Calculated properties

MgGeTi2O6, two-dimensional (2D) nanosheet; HSE06 hybrid DFT (remark: doubtful: it includes the strain energy of another functional's geometry); energy of mixing from GeTiO3 and MgTiO3 as such sheets: -35.83 meV/atom
FeC2N2Te2 (space group C2/m); GLLB-SC; hole mass (harmonic mean over directions): 1.384 m_e
wurtzite aluminum nitride; DFT (PBE); lattice constant a: 3.130 Å; lattice constant c: 5.018 Å; density: 3.197 g/cm³; mean distance to the nearest neighbour: 1.903 Å; mean distance from Al to its 4 nearest neighbours: 1.906 Å [experiment: a = 3.112, c = 4.982 Å (300 K), density = 3.26 g/cm³ (hexagonal, theoretical)]
W2S3Se (space group P3m1), substitutional vanadium impurity at the W site (next to 6 S), doped at 1 in 8, biaxially strained by +1% in the (0001) plane; r²SCAN+rVV10; substitution energy: -0.35 eV
B11 TiAg; DFT (PBEsol); volume: 16.6 Å³/atom [experiment: TiAg (P4/mmm): volume = 17.17 Å³/atom (diffraction)]
Li2TaNbO6 (space group R-3); DFT (PBE); electron effective mass: 0.63 m_e
BaMg2Zn2Si3 (space group P-4m2), neutral Zn monovacancy, 32 atoms per supercell, pure elements as reference; r2SCAN meta-GGA (remark: doubtful: it includes the strain energy of another functional's geometry); formation energy: 1.16 eV
InHF2 (space group P4/mmm), substitutional Ti impurity at the In site, on 1 of 8 sublattice sites; DFT (PBE); calculated widest gap near the Fermi level: 1.518 eV; calculated gap between filled and empty levels: 0.000 eV
Ga3P2Sb (space group Imm2), (010) surface, 6.1 Å film; DFT (PBE); mean distance to the nearest neighbour: 2.429 Å; distance between the film's outermost nuclei: 4.458 Å; shortest distance between two atoms: 2.382 Å
LiNbO3-type magnesium metasilicate; PBE+D3(BJ) (remark: doubtful: it includes the strain energy of another functional's geometry); formation energy: -2.67 eV/atom [experiment: MgSiO3 (enstatite, Pbca): formation enthalpy = -1549 kJ/mol (298 K)]
HfSTe (space group P3m1), sheet, 4 layers; vdW-DF-cx (remark: doubtful); work function: 4.95 eV
Hf3S5Se (space group P3m1), substitutional Sb impurity at the S site (site 5 of 5), on 1 of 20 sublattice sites; vdW-DF-cx (remark: doubtful: it includes the strain energy of another functional's geometry); substitution energy: 3.44 eV
GeSi2N4(010) surface (space group P21/m), d_slab = 4.4 Å; PBEsol+D3 (remark: doubtful: it includes the strain energy of another functional's geometry); surface energy: 2.97 J/m2
Pt2HgTe3 (space group P-3m1); PET-OMat-S (machine-learned potential); formation energy: -0.37 eV/atom
GaAl3N4 (space group Pm), C substituting for N (site 1 of 4), 1 in 16; HSE06@PBE; calculated widest gap near the Fermi level: 2.981 eV; calculated gap between filled and empty levels: 1.218 eV; net spin moment of the cell: 1 μB; largest spin moment on one atom: 0.179 μB [experiment: GaAl3N4 (alloy, P63mc): band gap = 5.2 eV (film, doped, 295 K, photoluminescence)]
alpha-molybdenum trichloride, two-dimensional (2D) nanosheet, number of layers: 1; rev-vdW-DF2; electron affinity: 5.05 eV
nickel monoaluminide (space group R-3m), substitutional Pt impurity at the Ni site, +1.6% biaxial strain in the (0001) plane (cubic {111}), 1 in 16 substituted; DFT (PBEsol); density of states within about 0.4 eV of the Fermi level: 0.488 states/eV per atom
In2CO(11-20) surface (space group R3m), d_slab = 3.7 Å; DFT (PBE); mean distance to the nearest neighbour: 2.114 Å; distance between the film's outermost nuclei: 2.488 Å; shortest distance between two atoms: 2.092 Å
dicalcium silicide(111) surface (space group Fm-3m), d_slab = 8.3 Å; r2SCAN meta-GGA; surface energy: 0.55 J/m2
Zn4SSeTe2(010) surface (space group Cm), d_slab = 10.4 Å; r2SCAN meta-GGA; ionization potential: 5.75 eV
ZrTiPt2Sn2 (space group R3m), neutral Sn monovacancy (4-fold site), 24-atom host supercell; r2SCAN meta-GGA; mean outward shift of the defect site's first shell of neighbours: 0.018 Å; largest shift of a host atom: 0.069 Å
Ba2Ca2Li3MgZn4 (space group Pm); SevenNet-0 (machine-learned potential); formation energy: -0.15 eV/atom
NbW2MoS8 (space group Pmm2), neutral Nb-on-S antisite (next to 2 Mo and 1 W), 24-atom cell, from the pure elements; PET-OMAD-S (machine-learned potential) (remark: doubtful: it includes the strain energy of another functional's geometry); formation energy: 2.72 eV
WMo3Se7Te (space group P1), S substituting for Se (site 1 of 7), 1 in 14; DFT (PBE); calculated widest gap near the Fermi level: 0.706 eV; calculated gap between filled and empty levels: 0.706 eV